| Crystal | Symmetry | System | Functional | Remark | Result | observed |
|---|---|---|---|---|---|---|
| rhombohedral KAsF6 | R-3 | - | HSE | - | atomic volume 15 A^3/atom | volume 14.17 Å³/atom (291 K, diffraction) |
| cubic Ba2CuNbO6 | Fm-3m | - | r²SCAN | - | atomic volume 13 A^3/atom | - |
| tetragonal PtRuSn2Ta2 | P-4m2 | - | r²SCAN | - | formation energy per atom -0.5 eV atom⁻¹ | - |
| orthorhombic AgNa3S2 | Ibam | gap: HSE06, wavelength: 2000, thickness: 500 | r2SCAN+rVV10 with independent particles and HSE06's gap, where absorption reaches 1 per μm | by direct transitions alone, 0.50 eV above the indirect gap | photon energy at which the absorption coefficient reaches 1 μm⁻¹ 3.80 eV | - |
| monoclinic Cs3O18Sb5Zn4 | C2 | - | r2SCAN+rVV10 | - | total magnetic moment per atom 0.0 μB/atom | - |
| trigonal C4Li3Nb2Sc3 | P-3m1 | - | r²SCAN | - | formation energy per atom -0.5 eV atom⁻¹ | - |
| orthorhombic Cu2MgSe4Si | Pmn21 | - | r2SCAN+rVV10 | - | crystallographic density D_x 4.74 g/cm³; energy relative to competing phases 22 meV per atom; cohesive energy 3.84 eV atom⁻¹ | density 4.676 g/cm³ (orthorhombic, single crystal, calculated from X-ray cell) |
| trigonal F6GeRb2 | - | - | HSE | - | calculated E_g 8.6 eV | - |
| cubic CuPd3Sn8 | Pm-3m | - | r²SCAN | - | crystallographic density D_x 8.17 g/cm³; energy relative to competing phases 21 meV per atom; cohesive energy 3.76 eV atom⁻¹; Fermi-level density of states 0.37 per eV per atom | - |
| MnFeIr | I4mm | - | r²SCAN | - | total magnetic moment per atom 0.0 μB/atom | - |
| ZnCl2 | Fd-3m | - | HSE | - | calculated E_g 5.7 eV | - |
| cubic GeMgMn | F-43m | - | r²SCAN | - | formation energy per atom -0.2 eV atom⁻¹ | - |
| orthorhombic CrH2 | Pnma | - | GGA-PBEsol | - | crystallographic density D_x 5.66 g/cm³; Fermi-level density of states 0.25 per eV per atom | - |
| monoclinic CuF6K2Mo | P21/c | - | r2SCAN+U | - | atomic volume 15 A^3/atom | - |
| monoclinic IrNa2O4 | C2/c | - | r²SCAN | - | crystallographic density D_x 5.64 g/cm³; energy relative to competing phases -11 meV per atom; cohesive energy 4.23 eV atom⁻¹ | - |
| ReOs3B2 | P3m1 | - | r²SCAN | - | atomic volume 12 A^3/atom | - |
| Li2AgVS4 | P-42m | - | r²SCAN | - | atomic volume 26 A^3/atom | - |
| K2MgNbF6 | Fm-3m | - | r²SCAN | the magnetic order is undecided | total magnetic moment per atom 0.0 μB/atom | - |
| trigonal AgBiCl6Cs2 | P-3m1 | - | r2SCAN+rVV10 | - | atomic volume 31 A^3/atom | AgBiCl6Cs2 (Fm-3m): volume 31.43 Å³/atom (293 K, diffraction) |
| HgSi2O4Cl2 | P21/m | - | r2SCAN+rVV10 | - | crystallographic density D_x 3.93 g/cm³; energy relative to competing phases 60 meV per atom; cohesive energy 4.97 eV atom⁻¹ | - |
| rhombohedral CsO3Pt2 | R-3m | - | r2SCAN+rVV10 | - | formation energy per atom -0.9 eV atom⁻¹ | - |
| monoclinic BLiO2 | P21/c | - | PBEsol, quasi-harmonic to first order | - | average linear thermal expansion coefficient at 300 K (PBEsol) 17.5 10⁻⁶/K; GGA-PBEsol mean Grüneisen coefficient at 300 K 0.59; α_V B_T (300 K, PBEsol) 1.54 MPa/K | - |
| Rb2Ba(O2)2 | Ibam | - | r²SCAN | - | crystallographic density D_x 4.44 g/cm³; energy relative to competing phases 18 meV per atom; cohesive energy 3.65 eV atom⁻¹ | - |
| β-InSe | - | - | vdW-DF3-opt2 | - | formation energy per atom -0.5 eV atom⁻¹ | InSe (rhombohedral, R3m): formation enthalpy -118 kJ/mol, or -0.6115 eV/atom (298 K) |